First-principles data

When YSCl (space group Pmmn) is calculated with r2SCAN+rVV10, the energy of formation is -2.55 eV/atom.
When α-Al2O3 (space group R-3c) (temperature: 300) is calculated with HSE06, the lattice thermal conductivity along c at 300 K by the Boltzmann equation in HSE06 is 38.08 W/(m K). Experimentally, it has a thermal conductivity of 35 W/(m K) (α (sapphire), single crystal, along c).
We ran HSE06+D3 on Cu2MgSiSe4 (space group Pmn21) and found that its calculated least direct gap is 2.31 eV, its density is 4.84 g/cm³ and its energy above competing phases is 9 meV/atom. When Cu2MgSiSe4 (Pmn21) is measured, the density is 4.676 g/cm³ (orthorhombic, single crystal, calculated from X-ray cell).
We ran r2SCAN+U on Ba3Mn2RuO9 (space group R3m) and found that its calculated band gap is 0.44 eV.
We ran r²SCAN on LuBiS3 (space group Pnma) (temperature: 300) and found that its lattice thermal conductivity along c at 300 K by the Boltzmann equation in r2SCAN is 1.36 W/(m K).
When Y4C2F (space group R-3m) (temperature: 300) is calculated with Boltzmann equation in PET-MAD, on a structure that the potential relaxed and DFT didn't, the mean width of the phonons, as a share of their frequency, at 300 K by the Boltzmann equation in a learned potential is 4.00 %, the share of the lattice thermal conductivity that is tunnelling between modes at 300 K by the Boltzmann equation in a learned potential is 4.15 %, the share of the heat-carrying phonons' scattering that is by four-phonon collisions at 300 K by the Boltzmann equation in a learned potential is 18.5 % and the free path beyond which half of the heat is carried at 300 K by the Boltzmann equation in a learned potential is 14.6 nm.
We ran r2SCAN+U on GaMoO3 (space group C2/c) and found that its bulk modulus is 151 GPa.
When the (631) W4Mo5 surface (space group I4/mmm) is calculated with r²SCAN, the work function is 4.14 eV.
When NaMnTiTe4 (space group Pm) is calculated with r²SCAN, the density is 4.98 g/cm³, the energy above competing phases is 41 meV/atom, the cohesive energy is 3.33 eV/atom and the states at Fermi level is 0.32 per eV per atom.
We ran HSE06 on Ca6SnO8 (space group Fm-3m) and found that its volume is 14.4 Å³/atom.
We ran HSE06 on La2SnO (space group P4/nmm) and found that its net moment is 0.00 μB/atom.
We ran derived from AMSET without the carriers' screening of phonons (r2SCAN's bands fitted to HSE06's, with spin-orbit coupling), and from the phonons' Boltzmann equation (r2SCAN) on SrGa2As2 (space group P2/m) and found that its peak figure of merit with electrons at 600 K for the lattice scaled from 300 K is 0.279.
When defect chalcopyrite zinc aluminum selenide is calculated with r²SCAN, the volume is 24.2 Å³/atom. When it is measured, the volume is 23.58 Å³/atom (diffraction).
We ran r²SCAN on LaMn2Si2 (space group I4/mmm) and found that its largest atomic moment is 3.54 μB, its magnetisation is 0.00 T, its size of the spin polarisation at Fermi level is 0.00 % and its lead of parallel spins over the best other order is -127 meV per magnetic atom. Experiment gives it an ordered moment of 2.74 μB (for Mn, 4.2 K, neutron powder diffraction) and a saturation moment per atom of 0.616 μB (ThCr2Si2 type, powder, 4.2 K, at 20 kOe, Faraday method).
When Ba6SnNb4O18 (space group R-3m) is calculated with r²SCAN, the electronic permittivity by r2SCAN is 4.51.
We ran r²SCAN on the (001) Sc6Pd5 surface (space group Immm) and found that its work function is 3.08 eV.
When BaTi6O13 (space group P-1) is calculated with HSE06, the net moment is 0.00 μB/atom.
We ran AMSET without the carriers' screening of phonons (r2SCAN's bands fitted to HSE06's, with spin-orbit coupling) on Ag2HgGeS4 (space group Pc) and found that its share of polar phonons in the pure crystal's scattering of electrons at 600 K is 96 %, its ratio of the best axis's peak power factor with electrons at 600 K by AMSET to the worst axis's at that doping is 1.2, its peak power factor with electrons at 600 K by AMSET along the best axis is 3.5 μW/(cm K²), its conductivity with 10¹⁹ electrons per cm³ at 600 K by AMSET is 96 S/cm and its mobility with 10¹⁹ electrons per cm³ at 600 K by AMSET is 60 cm²/(V s).
When AcTiO3 (space group Pm-3m) is calculated with r²SCAN, the bulk modulus is 184 GPa.
When CoNbO4 (space group C2/m) is calculated with r2SCAN+U, the shear modulus is 82 GPa and the Young's modulus is 215 GPa.
When YZrPt6 (space group P4/mmm) is calculated with r²SCAN, the energy of formation is -1.11 eV/atom.
We ran r²SCAN on the (130) V3GeC surface (space group Cmcm) and found that its surface energy is 1.77 J/m2.
We ran r²SCAN on the (11-20) Sr3LuIrO6 surface (space group R-3c) and found that its surface energy is 0.99 J/m2.
When Ca2Cd2TeSe3 (space group C2) is calculated with HSEsol, the net moment is 0.00 μB/atom.